Simulation summary

According to DD-r²SCANH with spin-orbit coupling, trigonal GeO6WZn (P312, #149) has a calculated E_gap of 4.39 eV. According to HSE06, monoclinic C4N8SnZn3 (C2, #5) has a calculated E_gap of 3.56 eV. According to r²SCAN+rVV10, SrZn3O4 (Cmc21) has a calculated E_gap of 1.76 eV. At the r²SCANh level, triclinic Ag23As7CCdS32 (P1, #1) shows a calculated E_gap of 1.53 eV. According to HSE06, cubic barium platinate (BaPtO3) (Pm-3m, #221) has a calculated E_gap of 0.00 eV. According to HSE06, monoclinic CuF8Nb (P2_1, #4) has a calculated E_gap of 3.86 eV. As measured, Y2SiO5 (C2/c) has an optical gap of 6.69 eV (8 K). According to HSE06, Y2SiO5 (P21/c) has a calculated E_gap of 6.52 eV. According to HSE06, triclinic As5Ga13O32 (P-1, #2) has a calculated E_gap of 3.40 eV. According to HSE06, monoclinic AgAuInO4Sc (P2_1/m, #11) has a calculated E_gap of 1.84 eV. According to HSE06, rhombohedral HfO3Zn (R3c, #161) has a calculated E_gap of 5.38 eV. According to HSE06, Ba2TaAs3 (Cmcm) has a calculated E_gap of 0.00 eV. At the r²SCANh level, monoclinic Be3Se4Zn (Cm, #8) (without spin polarization) shows a calculated E_gap of 3.59 eV. According to HSE06, BaMgSbF (P4/nmm) has a calculated E_gap of 1.75 eV. Experiment gives NiO (Fm-3m) a band gap of 3.86 eV (powder, diffuse reflectance). According to HSE06, NiO (P63mc) has a calculated E_gap of 2.51 eV. At the HSE06 level, tetragonal As2Ba2FIn (P4_2/mcm, #132) shows a calculated E_gap of 1.98 eV. In the lab, CaO (rocksalt, Fm-3m) shows a band gap of 6.9 eV. At the HSE06 level, hexagonal calcium oxide (CaO) (P6_3/mmc, #194) shows a calculated E_gap of 5.56 eV. At the DD-r²SCANH with spin-orbit coupling level, cubic AsRhSe (P2_13, #198) shows a calculated E_gap of 1.30 eV. Measurements on AlCaSi (P-6m2) find a band gap of 0 eV (a metal, no gap). At the r2SCAN level, tetragonal AlCaSi (I4_1md, #109) shows a calculated E_gap of 0.00 eV. At the HSE06 level, hexagonal Ga2GeO5 (P-6, #174) shows a calculated E_gap of 4.13 eV. At the r²SCAN+rVV10 level, ZnInAl2AsSe4 (C2) shows a calculated E_gap of 1.88 eV. According to r2SCAN, Mg4Hf4Zr8N16H (I4mm) has a calculated E_gap of 0.00 eV. According to r2SCAN, monoclinic AgRh3Sn2 (C2/m, #12) has a calculated E_gap of 0.00 eV. At the HSE06 level, orthorhombic Al4As9Ga2In3 (Imm2, #44) shows a calculated E_gap of 1.54 eV. At the r2SCAN level, orthorhombic Ge2Lu6PdSi8 (Pmm2, #25) shows a calculated E_gap of 0.00 eV. At the r2SCAN level, monoclinic As4HIr4Zr4 (Pm, #6) (without spin polarization) shows a calculated E_gap of 0.00 eV. At the HSE06 level, orthorhombic NiP20Si10W5 (Cmc2_1, #36) shows a calculated E_gap of 0.97 eV. At the HSE06 level, Cu2ZnGeTe4 (I-42m) shows a calculated E_gap of 0.38 eV. As measured, P2O5 (amorphous) has an optical gap of 8.6 eV (UV absorption edge). At the r2SCAN level, P2O5 (C2/c) shows a calculated E_gap of 5.48 eV. At the r2SCAN level, trigonal InN2Y (P3m1, #156) shows a calculated E_gap of 1.33 eV. According to HSE06, orthorhombic GeN8RaSi5 (Pmn2_1, #31) has a calculated E_gap of 4.64 eV. At the HSE06 level, orthorhombic Ge2La5Te2 (Cmce, #64) shows a calculated E_gap of 0.00 eV. According to HSE06, orthorhombic Cs2F4Sn (Pnma, #62) has a calculated E_gap of 3.24 eV.